{"compound": "rhombohedral Hf₄Ti₃N₇", "space_group": "No. 166", "system": "+4.5% uniaxial strain along [0001], other dimensions held", "method": "r2SCAN", "remark": "doubtful", "total energy per atom referenced to zero strain [meV/atom]": 30.50}
{"compound": "rhombohedral MgPbSSe", "space_group": "No. 160", "system": "-1.6% biaxial strain in the (11-20) plane", "method": "PBE", "volume [Å^3/atom]": 23.4}
{"compound": "InGaSeTe", "space_group": "Fmmm", "method": "PBE", "longest Ga–X distance (X = first-shell neighbor) [Å]": 2.677}
{"compound": "rhombohedral Li₂TaVO₆", "space_group": "No. 148", "method": "PBEsol", "directional harmonic mean hole mass ⟨1/m_h*⟩⁻¹ [m_e]": 1.826}
{"compound": "rhombohedral Ti₃V₂N₅", "space_group": "No. 166", "system": "+2% uniaxial strain along [0001]", "method": "PET-OMAD-S (machine-learned potential)", "total energy per atom referenced to zero strain [meV/atom]": 3.170, "stress along the uniaxial loading direction (positive for tension) [GPa]": 5.731}
{"compound": "rhombohedral Co₄GeSi₃", "space_group": "No. 146", "system": "at 4.5 GPa", "method": "GFN1-xTB (tight binding)", "lowest optical phonon frequency at Γ (imaginary shown as negative) [cm⁻¹]": 149.5}
{"compound": "Zr5SiN8", "space_group": "F-43m", "method": "SCAN", "directional harmonic mean hole mass ⟨1/m_h*⟩⁻¹ [m_e]": 0.741}
{"compound": "Sn2GeSi", "space_group": "R3m", "system": "-3% uniaxial strain along [0001]", "method": "LDA", "remark": "doubtful", "average Fermi velocity [10⁵ m/s]": 4.401}
{"compound": "HfWN2", "space_group": "P-6", "system": "-0.75% biaxial strain in the (0001) plane", "method": "PET-OMat-S (machine-learned potential)", "volume [Å^3/atom]": 11.6}
{"compound": "trigonal Cs₂PdC₂", "space_group": "No. 164", "method": "PBEsol", "mass density [g/cm3]": 4.639, "mean distance to the closest neighbouring atom [Å]": 2.216, "unit cell dimension a [Å]": 5.589, "cell length c [Å]": 5.243, "average distance from the Cs site to its 3 nearest neighbors [Å]": 3.274, "experiment": "a = 5.624, c = 5.298 Å (diffraction)"}
{"compound": "monoclinic PbSr₃F₈", "space_group": "No. 12", "method": "PBEsol", "calculated band gap E_g [eV]": 5.04}
{"compound": "Ga2PAs", "space_group": "Cm", "system": "+2.4% biaxial strain in the (010) plane", "method": "PBE0@PBE", "calculated band gap E_g [eV]": 1.36, "experiment": "unstrained GaP0.5As0.5 (alloy, F-43m): band gap 2.05 eV"}
{"compound": "rhombohedral ZnSnS₂", "space_group": "No. 166", "method": "PET-OMat-S (machine-learned potential)", "formation enthalpy [eV atom⁻¹]": -0.42}
{"compound": "β-trilithium arsenate", "system": "-1.2% uniaxial strain along [001]", "method": "PBEsol", "remark": "doubtful", "directional harmonic mean hole mass ⟨1/m_h*⟩⁻¹ [m_e]": 2.804}
{"compound": "RuB2", "space_group": "Pmmn", "system": "+0.8% biaxial strain in the (001) plane", "method": "r2SCAN+rVV10", "volume [Å^3/atom]": 9.1, "experiment": "unstrained RuB2 (Pmmn): volume 8.97 Å³/atom (diffraction)"}
{"compound": "monoclinic Y₆ScInN₈", "space_group": "No. 12", "system": "+1% biaxial strain in the (001) plane", "method": "PBEsol", "unit cell dimension a [Å]": 22.28, "b-axis lattice constant [Å]": 3.425, "cell length c [Å]": 5.851, "mass density [g/cm3]": 6.017, "mean distance to the closest neighbouring atom [Å]": 2.378, "shortest center-to-vertex distance in the Sc coordination polyhedron [Å]": 2.325}
{"compound": "MnBi₂S₄", "system": "two-dimensional (2D) nanosheet", "method": "PBEsol", "VBM depth below vacuum [eV]": 5.50}
{"compound": "NbSSe", "system": "two-dimensional (2D) nanosheet, on the lattice of MoSSe", "method": "PBEsol", "mean distance to the closest neighbouring atom [Å]": 2.469, "vertical height h between the lowest and highest atoms [Å]": 3.338, "average distance from the Nb site to its 6 nearest neighbors [Å]": 2.492}
{"compound": "GeBr4", "space_group": "P21/c", "system": "+1.5% biaxial strain in the (001) plane", "method": "HSE06@PBE", "calculated minimum direct band gap [eV]": 4.236}
{"compound": "germanium monoselenide", "system": "two-dimensional (2D) nanosheet, -2% uniaxial strain in its plane, at right angles to a shortest lattice vector", "method": "PET-OMAD-S (machine-learned potential)", "total energy per atom referenced to zero strain [meV/atom]": 0.933, "uniaxial membrane stress (negative in compression) [N/m]": -0.369}
{"compound": "monoclinic Li₂Ag₃In₃", "space_group": "No. 8", "method": "PBE+D3(BJ)", "volume [Å^3/atom]": 18.3}
{"compound": "rhombohedral YCo₃B₄O₁₂", "space_group": "No. 155", "method": "PBE+U", "unit cell dimension a [Å]": 9.345, "cell length c [Å]": 7.319}
{"compound": "monoclinic H₂HgSiO₄", "space_group": "No. 6", "method": "PBEsol", "directional harmonic mean hole mass ⟨1/m_h*⟩⁻¹ [m_e]": 1.293}
{"compound": "monoclinic In₄SeS₃", "space_group": "No. 6", "system": "+3.6% shear strain between [001] and [010]", "method": "PBEsol", "mean distance to the closest neighbouring atom [Å]": 2.539, "shortest center-to-vertex distance in the In coordination polyhedron [Å]": 2.511, "longest In–X distance (X = first-shell neighbor) [Å]": 2.780}
{"compound": "tetragonal HfZrSi₂O₈", "space_group": "No. 119", "system": "+2% uniaxial strain along [001]", "method": "PBE", "unit cell dimension a [Å]": 6.619, "cell length c [Å]": 6.137, "mass density [g/cm3]": 5.606, "mean distance to the closest neighbouring atom [Å]": 1.726, "shortest center-to-vertex distance in the Hf coordination polyhedron [Å]": 2.129, "longest Hf–X distance (X = first-shell neighbor) [Å]": 2.310}
{"compound": "TaNbV2O10", "space_group": "Pm", "system": "+2% uniaxial strain along [010]", "method": "revPBE", "m_e* [m_e]": 2.41}
{"compound": "orthorhombic TaHf₂NbGe₄", "space_group": "No. 47", "method": "PBE+rVV10L", "DOS within ~0.2 eV of E_F [states/eV per atom]": 0.465}
{"compound": "tetragonal lanthanum carbide", "space_group": "No. 139", "system": "+1.6% uniaxial strain along [001]", "method": "r2SCAN", "lowest optical phonon frequency at Γ (imaginary shown as negative) [cm⁻¹]": 288.8}
{"compound": "orthorhombic Fe₂PtPd₃Ni₂", "space_group": "No. 38", "system": "+3.6% uniaxial strain along [010]", "method": "PET-OMat-S (machine-learned potential)", "total energy per atom referenced to zero strain [meV/atom]": 7.491, "stress along the uniaxial loading direction (positive for tension) [GPa]": 4.942}
{"compound": "MgCdZn2O4", "space_group": "Amm2", "system": "-0.75% uniaxial strain along [010]", "method": "PBE+D4", "directional harmonic mean hole mass ⟨1/m_h*⟩⁻¹ [m_e]": 0.530, "total energy per atom referenced to zero strain [meV/atom]": 0.224, "stress along the uniaxial loading direction (positive for tension) [GPa]": -0.676}
{"compound": "trigonal Zn₄Se₃Te", "space_group": "No. 156", "method": "mBJ", "directional harmonic mean hole mass ⟨1/m_h*⟩⁻¹ [m_e]": 0.406}
{"compound": "tetragonal PbTi₂HfO₆", "space_group": "No. 123", "method": "optB88-vdW", "DOS within ~0.2 eV of E_F [states/eV per atom]": 0.285}